{"compound": "Cd4HgTe5", "space_group": "Cm", "system": "(010) surface, 6.9 Å film", "experiment": "bulk Cd4HgTe5 (alloy, F-43m): band gap 1.05 eV (300 K, optical transmission)", "method": "DFT (r2SCAN)", "calculated energy band gap [eV]": 1.7}
{"compound": "(010) Pd4PtMg surface", "space_group": "Cmmm", "system": "t_film = 11.6 Å", "method": "SOGGA", "calculated energy band gap [eV]": 0.0}
{"compound": "BaPd2Sn2", "space_group": "P4/nmm", "method": "hybrid DFT (HSE06)", "calculated energy band gap [eV]": 0.0}
{"compound": "(11-20) AlCu6Co surface", "space_group": "R-3m", "system": "t_film = 4.0 Å", "method": "hybrid DFT (HSE06)", "calculated energy band gap [eV]": 0.0}
{"compound": "Bi2Li4NaCs", "space_group": "P3m1", "method": "hybrid DFT (HSE06)", "calculated energy band gap [eV]": 0.4}
{"compound": "Mg3Ga", "space_group": "Pm-3m", "system": "(111) surface, 7.5 Å film", "method": "hybrid DFT (HSE06)", "calculated energy band gap [eV]": 0.0}
{"compound": "AuCsSe2S", "space_group": "C2/c", "method": "hybrid DFT (HSE06)", "calculated energy band gap [eV]": 2.5}
{"compound": "AlRu4Ta2Ti", "system": "(110)-oriented film, ~9 Å thick, outermost Al replaced by Ga", "method": "SOGGA", "calculated energy band gap [eV]": 0.0}
{"compound": "Zr2Ge", "system": "(101)-oriented film, ~10 Å thick", "method": "hybrid DFT (HSE06)", "calculated energy band gap [eV]": 0.0}
{"compound": "Cs2BrClF12", "space_group": "R-3", "method": "evGW0@PBEsol", "calculated energy band gap [eV]": 7.3}
{"compound": "YbGa2Al2", "space_group": "I4/mmm", "system": "(100) surface, 4.1 Å film", "method": "hybrid DFT (HSE06)", "calculated energy band gap [eV]": 0.0}
{"compound": "VY2AsO8", "space_group": "I-4m2", "method": "DFT (r2SCAN)", "calculated energy band gap [eV]": 3.8}
{"compound": "(010) CdTlRbSe2 surface", "space_group": "C2/m", "system": "t_film = 4.4 Å", "method": "hybrid DFT (HSE06)", "calculated energy band gap [eV]": 2.7}
{"compound": "Ti2ScNaO6", "space_group": "R3", "method": "DSH", "calculated energy band gap [eV]": 5.8}
{"compound": "SmPdP", "space_group": "P63/mmc", "system": "(11-20) surface, 8.3 Å film", "method": "DFT-PBEsol", "calculated energy band gap [eV]": 0.0}
{"compound": "(110) PtRhScMg surface", "space_group": "F-43m", "system": "t_film = 4.5 Å", "method": "hybrid DFT (HSE06)", "calculated energy band gap [eV]": 0.0}
{"compound": "(100) AgLaMgSi2 surface", "space_group": "I-4m2", "system": "t_film = 8.5 Å", "method": "TM", "calculated energy band gap [eV]": 0.0}
{"compound": "MoCrMnAl", "space_group": "F-43m", "method": "DFT (LDA)", "calculated energy band gap [eV]": 0.0}
{"compound": "(11-20) RhCr2N surface", "space_group": "R3m", "system": "t_film = 6.7 Å", "method": "r2SCAN+rVV10", "calculated energy band gap [eV]": 0.0}
{"compound": "(100) PtZr2Si2 surface", "space_group": "Immm", "system": "t_film = 5.7 Å", "method": "HSE12", "calculated energy band gap [eV]": 0.0}
{"compound": "Zr2Ni4ZnAl", "space_group": "P-3m1", "method": "hybrid DFT (HSE06)", "calculated energy band gap [eV]": 0.0}
{"compound": "Ag3K3SbAs", "space_group": "R3m", "method": "hybrid DFT (HSE06)", "calculated energy band gap [eV]": 1.9}
{"compound": "AgZrMg", "system": "(110)-oriented film, roughly 12 angstroms thick, using the ordered phase's crystallographic axes", "method": "hybrid DFT (HSE06)", "calculated energy band gap [eV]": 0.0}
{"compound": "PtCr", "space_group": "P4/mmm", "method": "DFT (LDA)", "calculated energy band gap [eV]": 0.0}